Calculated properties

rSCAN run on tetragonal B₅PAs₂Sb₂ (space group I-4m2) finished: formation energy = 0.09 eV per atom
PBEsol run on CuAu-type NbIr finished: volume = 15.5 Å³ per atom [measured: volume = 15.68 Å³/atom (diffraction)]
MS2 run on cubic Sb (space group Fm-3m) finished: volume = 25.8 Å³ per atom [measured: volume = 24.49 Å³/atom (diffraction)]
HSE06+D3 run on triclinic C₁₆H₈N₂ (space group P-1), under 1 GPa finished: volume = 9.8 Å³ per atom [measured: C16H8N2 (P-1) at ambient pressure: volume = 10.38 Å³/atom (103 K, diffraction)]
vdW-DF3-opt1 run on trigonal ordered TaWS₃.₅Te₀.₅ (space group P3m1) finished: formation energy = -0.97 eV per atom
r2SCAN+D3(BJ) run on rhombohedral Pt₂Te₃ (space group R-3m) finished: computed band gap = 0.00 eV
HSE06 run on rhombohedral ordered Ga₀.₆Al₀.₄P₀.₈As₀.₂ (space group R3m), biaxially strained by +1.5% in the (0001) plane finished: computed smallest direct gap = 2.221 eV
r²SCAN run on trigonal YAl₅B₂N₈ (space group P3m1) finished: formation energy = -1.20 eV per atom
PBEsol+DMFT run on SrMn2N3 (space group Cmcm), -2.25% biaxial strain in the (010) plane, other dimensions held finished: largest lasting moment of a d shell in the paramagnet = 0.594 μB, largest instantaneous moment of a d shell = 1.982 μB, mass enhancement of the quasiparticles = 1.651
MGGAC run on trigonal AuScSe₂ (space group P3m1), with the lattice vectors of AgScSe₂ (remark: doubtful) finished: hole mass (harmonic mean over directions) = 0.422 m_e
SCAN+rVV10 run on cubic CdPtSn (space group F-43m) finished: volume = 21.1 Å³ per atom
PBEsol run on Ni3Co3Ga2 (space group Pmmm), +2.4% biaxial strain in the (001) plane finished: net magnetic moment = 0.61 μB per atom